TiNb2Al (space group P4/mmm) by DFT (r2SCAN) -> elastic stiffness coefficient c44 58.50 GPa, polarization-averaged intraband plasma energy 4.310 eV, unscreened plasma energy in the basal plane 4.226 eV, bare c-axis plasma frequency ωp,c 4.474 eV, direction-averaged ρλ 9.486 10⁻¹⁶ Ω m², ρ0λ within the basal plane 9.172 10⁻¹⁶ Ω m²
NiAs-type lanthanum monoiodide by DFT (PBEsol) -> Debye temperature derived from elastic moduli 235.6 K
chalcopyrite copper gallium telluride (space group I-42d) by DFT (PBEsol) (remark: without LO-TO splitting) -> highest optical phonon frequency at Γ 205 cm⁻¹
C54 TiSi2 (space group Fddd), -1.5% uniaxial strain along [010] by DFT-LDA -> mean atomic volume 13.4 Å3/atom; vs experiment: unstrained TiSi2 (Fddd): volume 14.14 Å³/atom (diffraction)
Sc2Al5Rh (space group I4/mmm) by DFT (PBEsol) -> ρ_calc 4.174 g/cm3, avg. NN distance rNN 2.831 Å, lattice parameter a 5.661 Å, lattice parameter c 8.137 Å, mean separation ⟨d⟩ between rhodium and its 12 closest neighbors 2.846 Å, mean separation ⟨d⟩ between aluminum and its 12 closest neighbors 2.846 Å
niobium monocarbide (space group P-6m2) by DFT (PBE) -> ρ0λ within the basal plane 6.618 10⁻¹⁶ Ω m², product of resistivity and electron mean free path along the c direction 8.437 10⁻¹⁶ Ω m²
BaGa2H2 (space group P-3m1) by DFT (PBEsol) -> frequency of the lowest Γ-point optical mode (negative values denote imaginary frequencies) 102.3 cm⁻¹
Rb3KH4 (space group Pm-3m) by DFT (PBEsol) -> mean atomic volume 25.1 Å3/atom
Ge5Si (space group I-4m2) by DFT (PBEsol) -> bulk modulus B 72 GPa
Ni3Ge (space group Pm-3m), keeping the Ni3Sn lattice by DFT-LDA -> average band velocity magnitude at EF 1.324 10⁵ m/s, maximum atom-resolved spin moment 0.000 Bohr magnetons
VMoN2 (space group P-6m2) by DFT (PBE) -> enthalpy of formation -0.75 eV/atom
TiMoN2 (space group P-6m2), on the lattice of HfMoN2 by DFT (PBEsol) -> ρ0λ within the basal plane 9.188 10⁻¹⁶ Ω m², product of resistivity and electron mean free path along the c direction 12.39 10⁻¹⁶ Ω m²
zinc-blende InP (space group F-43m) by PET-OMAD-S (machine-learned potential) -> G_Hill 31.63 GPa, VRH Young's modulus 81.36 GPa, elastic stiffness coefficient c11 90.43 GPa, elastic stiffness coefficient c12 49.95 GPa, elastic stiffness coefficient c44 42.66 GPa, VRH Poisson's ratio 0.286; vs experiment: shear modulus 34 GPa, Young's modulus 93.8 GPa (zincblende, isotropic polycrystal average), C11 101.1 GPa (zincblende, 300 K), C12 57.6 GPa (single crystal, 298 K), C44 45.6 GPa (zincblende, 300 K), Poisson's ratio 0.36
titanium orthosilicate (space group F-43m) by rigid-ion Morse (force field) -> bulk modulus B 108 GPa
zinc-blende AlAs (space group F-43m), -0.5% uniaxial strain along [001] by PET-MAD-S 1.6 (machine-learned potential) -> strain energy Es 0.107 meV atom⁻¹, applied uniaxial stress (σ > 0 for tension) -0.324 GPa
InGa2AlP4 (space group P-42m) by DFT (PBEsol) -> enthalpy of formation -0.38 eV/atom
LiPN2 (space group I-42d), at 20 GPa by GW (G0W0 from PBE) -> calculated band gap Eg 5.19 eV
LiCu2Ge (space group Fm-3m) by DFT (PBEsol) (remark: without LO-TO splitting) -> highest optical phonon frequency at Γ 410 cm⁻¹
fluorite-type strontium chloride (space group Fm-3m) by optB88-vdW -> mean atomic volume 28.6 Å3/atom; vs experiment: volume 28.23 Å³/atom (diffraction)
HfNb2N3 (space group I4/mmm) by optB88-vdW -> mean atomic volume 11.4 Å3/atom
gold (space group Fm-3m) by DFT-LDA -> elastic stiffness coefficient c44 39.62 GPa, polarization-averaged intraband plasma energy 8.985 eV, direction-averaged ρλ 8.309 10⁻¹⁶ Ω m², VRH Poisson's ratio 0.434, longitudinal sound speed in the polycrystalline material 3.433 km s⁻¹, transverse wave speed cT in a polycrystalline solid 1.171 km s⁻¹; vs experiment: C44 42 GPa (cubic, single crystal, 296.5 K), plasma energy 9 eV (Drude, interband term separate), Poisson's ratio 0.42 (fcc, as drawn), longitudinal speed of sound 3240 m/s, or 3.24 km/s (293 K, hard drawn), transverse speed of sound 1220 m/s, or 1.22 km/s
W3Ag (space group Cmmm) by DFT (PBEsol) -> mean density of states in a window of roughly ±0.2 eV centred on EF 0.618 states/eV per atom, average band velocity magnitude at EF 5.362 10⁵ m/s, polarization-averaged intraband plasma energy 6.178 eV, direction-averaged ρλ 8.466 10⁻¹⁶ Ω m²
B2 CoGa, keeping the CoAl lattice by DFT (PBE) -> magnetic moment per atom 0.05 μ_B/atom
ZrWN (space group P4/nmm) by DFT (PBE) -> mean atomic volume 14.6 Å3/atom
ZrIrSi3 (space group I4mm) by PW91 (remark: doubtful: it includes the strain energy of another functional's geometry) -> enthalpy of formation -0.50 eV/atom
yttrium platinum antimonide (space group F-43m) by DFT-LDA -> mean atomic volume 22.6 Å3/atom; vs experiment: volume 23.05 Å³/atom (diffraction)
GaBNP (space group P3m1), +3.6% biaxial strain parallel to (0001), zero out-of-plane strain by DFT (PBEsol) -> strain energy Es 36.79 meV atom⁻¹, average in-plane normal stress (+ tensile, − compressive) 13.09 GPa
Li2AgGe (space group F-43m) by DFT (PBEsol) -> bulk modulus B 60 GPa
NaInSe2 (space group R-3m) by DFT (PBE) -> mean atomic volume 24.8 Å3/atom; vs experiment: volume 23.79 Å³/atom (diffraction)
NbWAlC (space group P63mc) by WC -> mean atomic volume 13.8 Å3/atom
zinc-blende ZnS, ε_[111] = -0.75%, uniaxial by DFT (PBEsol) -> bulk modulus B 81 GPa; vs experiment: unstrained ZnS (sphalerite, F-43m): bulk modulus 77.1 GPa (298 K, adiabatic, from single-crystal constants)
HfNbC (space group R3m) by DFT (r2SCAN) -> enthalpy of formation -0.65 eV/atom